{"compound": "B2 CoGa", "space_group": "#221", "system": "[001] axis strained uniaxially by +3.6%", "method": "DFT (LDA)", "density of states within about 0.2 eV of the Fermi level [states/eV per atom]": 0.538, "mean Fermi velocity [10⁵ m/s]": 3.231, "energy relative to the unstrained cell [meV/atom]": 1.347, "uniaxial stress, positive in tension [GPa]": 1.657}
{"compound": "trigonal VFeGaC", "space_group": "#164", "method": "DFT-HSE06", "density of states within about 0.2 eV of the Fermi level [states/eV per atom]": 0.297, "spin polarisation near the Fermi level [%]": 15.42, "largest spin moment on one atom [μB]": 2.224}
{"compound": "tetragonal LaMnTiSn2", "space_group": "#119", "method": "AM05", "remark": "doubtful", "density of states within about 0.2 eV of the Fermi level [states/eV per atom]": 0.827, "spin polarisation near the Fermi level [%]": -25.03, "largest spin moment on one atom [μB]": 3.083}
{"compound": "trigonal Zr2VS4Se2", "space_group": "#156", "system": "at a pressure of 6 GPa", "method": "r²SCAN+rVV10", "density of states within about 0.2 eV of the Fermi level [states/eV per atom]": 0.277, "spin polarisation near the Fermi level [%]": 2.24, "largest spin moment on one atom [μB]": 1.128}
{"compound": "HfZrAg8", "space_group": "C2/m", "system": "+3.6% uniaxial strain along [100], other dimensions held", "method": "DFT-r2SCAN", "density of states within about 0.2 eV of the Fermi level [states/eV per atom]": 0.436, "energy relative to the unstrained cell [meV/atom]": 11.56, "uniaxial stress, positive in tension [GPa]": 5.394}
{"compound": "tetragonal Sr2Pd4ZnGe3", "space_group": "#115", "method": "DFT-HSE06", "density of states within about 0.2 eV of the Fermi level [states/eV per atom]": 0.413}
{"compound": "tetragonal BaPtIrGe2", "space_group": "#119", "method": "DFT-PBEsol", "density of states within about 0.2 eV of the Fermi level [states/eV per atom]": 0.429}
{"compound": "tetragonal Pt6AgAu", "space_group": "#123", "system": "biaxially strained by -1.5% in the (001) plane", "method": "WC", "density of states within about 0.2 eV of the Fermi level [states/eV per atom]": 0.952}
{"compound": "rhombohedral TiV3C3", "space_group": "#160", "system": "+3% (0001) biaxial strain, out-of-plane dimension fixed", "method": "DFT-PBEsol", "density of states within about 0.2 eV of the Fermi level [states/eV per atom]": 0.741, "energy relative to the unstrained cell [meV/atom]": 27.71, "mean in-plane stress, positive in tension [GPa]": 14.02}
{"compound": "Au2InSn", "space_group": "R3m", "method": "DFT-r2SCAN", "density of states within about 0.2 eV of the Fermi level [states/eV per atom]": 0.387, "mean Fermi velocity [10⁵ m/s]": 10.40, "energy relative to the Pmmn structure [meV/atom]": 82.16}
{"compound": "trigonal TiAgAl3", "space_group": "#156", "system": "at a pressure of 15 GPa", "method": "WC", "density of states within about 0.2 eV of the Fermi level [states/eV per atom]": 0.577}
{"compound": "orthorhombic TiPt3Al5", "space_group": "#44", "system": "[100] axis strained uniaxially by +2%", "method": "OFR2", "density of states within about 0.2 eV of the Fermi level [states/eV per atom]": 0.568}
{"compound": "tetragonal TaPd", "space_group": "#129", "method": "DFT-r2SCAN", "density of states within about 0.2 eV of the Fermi level [states/eV per atom]": 0.502, "mean Fermi velocity [10⁵ m/s]": 4.784, "shear modulus (Hill average) [GPa]": 72.29, "Young's modulus (Hill average) [GPa]": 195.5, "elastic constant C11 [GPa]": 271.7, "elastic constant C12 [GPa]": 229.1}
{"compound": "trigonal Ti3S4Te2", "space_group": "#156", "method": "MS2", "density of states within about 0.2 eV of the Fermi level [states/eV per atom]": 0.360}
{"compound": "trigonal Mn2Ga2Si", "space_group": "#164", "system": "biaxially strained by -1% in the (0001) plane", "method": "DFT-r2SCAN", "density of states within about 0.2 eV of the Fermi level [states/eV per atom]": 0.435, "spin polarisation near the Fermi level [%]": -32.41, "largest spin moment on one atom [μB]": 2.469}
{"compound": "tetragonal ZrTiZnGa", "space_group": "#119", "system": "biaxially strained by -1.2% in the (001) plane", "method": "v2-sregTM", "density of states within about 0.2 eV of the Fermi level [states/eV per atom]": 0.792, "mean Fermi velocity [10⁵ m/s]": 3.248}
{"compound": "hexagonal YNi2Pb", "space_group": "#194", "system": "in the YNi2Ga lattice", "method": "DFT-r2SCAN", "density of states within about 0.2 eV of the Fermi level [states/eV per atom]": 0.525}
{"compound": "rhombohedral Pb3Te4", "space_group": "#166", "method": "vdW-DF-cx", "density of states within about 0.2 eV of the Fermi level [states/eV per atom]": 0.671}
{"compound": "orthorhombic Ba4Pd", "space_group": "#43", "method": "DFT-r2SCAN", "density of states within about 0.2 eV of the Fermi level [states/eV per atom]": 0.823}
{"compound": "tetragonal Hf4VC2N3", "space_group": "#107", "method": "DFT-r2SCAN", "density of states within about 0.2 eV of the Fermi level [states/eV per atom]": 0.415}
{"compound": "monoclinic BAlSb2", "space_group": "#8", "method": "AM05", "density of states within about 0.2 eV of the Fermi level [states/eV per atom]": 0.317, "mean Fermi velocity [10⁵ m/s]": 8.153}
{"compound": "UPdAu4", "space_group": "F-43m", "method": "DFT-PBEsol", "density of states within about 0.2 eV of the Fermi level [states/eV per atom]": 3.109}
{"compound": "tetragonal PdIn5", "space_group": "#123", "system": "[110] axis strained uniaxially by +0.75%", "method": "r²SCAN+rVV10", "density of states within about 0.2 eV of the Fermi level [states/eV per atom]": 0.351, "energy relative to the unstrained cell [meV/atom]": 0.239, "uniaxial stress, positive in tension [GPa]": 0.373}
{"compound": "tetragonal CuZr2Sb3", "space_group": "#115", "method": "DFT-PBEsol", "density of states within about 0.2 eV of the Fermi level [states/eV per atom]": 0.586}
{"compound": "MoRuIrO6", "space_group": "P3m1", "system": "-2.4% biaxial strain in the (0001) plane", "method": "DFT-PBEsol", "density of states within about 0.2 eV of the Fermi level [states/eV per atom]": 0.444, "spin polarisation near the Fermi level [%]": -18.77, "largest spin moment on one atom [μB]": 1.059, "energy relative to the unstrained cell [meV/atom]": 16.45, "mean in-plane stress, positive in tension [GPa]": -8.830}
{"compound": "L10 CoPt", "space_group": "#123", "system": "-2.25% (001) biaxial strain, out-of-plane dimension fixed", "method": "OFR2", "density of states within about 0.2 eV of the Fermi level [states/eV per atom]": 0.854, "mean Fermi velocity [10⁵ m/s]": 4.418, "spin polarisation near the Fermi level [%]": -56.69, "largest spin moment on one atom [μB]": 1.846, "mean in-plane stress, positive in tension [GPa]": -15.50, "experiment": "CoPt (P4/mmm): ordered moment = 1.7 μB (for Co, on a powder)"}
{"compound": "tetragonal Ti4CoCu", "space_group": "#123", "system": "biaxially strained by +0.5% in the (110) plane", "method": "SCAN+rVV10", "density of states within about 0.2 eV of the Fermi level [states/eV per atom]": 0.591, "spin polarisation near the Fermi level [%]": -0.13, "largest spin moment on one atom [μB]": 1.146}
{"compound": "tetragonal SrAg6As2", "space_group": "#123", "method": "TPSS", "density of states within about 0.2 eV of the Fermi level [states/eV per atom]": 0.342}
{"compound": "tetragonal CrRh4NiAl2", "space_group": "#123", "method": "DFT-r2SCAN", "density of states within about 0.2 eV of the Fermi level [states/eV per atom]": 0.875, "spin polarisation near the Fermi level [%]": -6.69, "largest spin moment on one atom [μB]": 2.837}
{"compound": "hexagonal ScAuGa", "space_group": "#189", "method": "r²SCAN+SOC", "density of states within about 0.2 eV of the Fermi level [states/eV per atom]": 0.243}
{"compound": "delta′-NbN", "space_group": "P63/mmc", "system": "+1.5% uniaxial strain along [11-20]", "method": "DFT-PBEsol", "density of states within about 0.2 eV of the Fermi level [states/eV per atom]": 0.212, "mean Fermi velocity [10⁵ m/s]": 4.727, "energy relative to the unstrained cell [meV/atom]": 3.697, "uniaxial stress, positive in tension [GPa]": 7.536}
{"compound": "monoclinic Co3NiAl2", "space_group": "#8", "system": "+1.6% (100) biaxial strain, out-of-plane dimension fixed", "method": "DFT-HSE06", "density of states within about 0.2 eV of the Fermi level [states/eV per atom]": 0.248, "spin polarisation near the Fermi level [%]": -12.58, "largest spin moment on one atom [μB]": 1.823}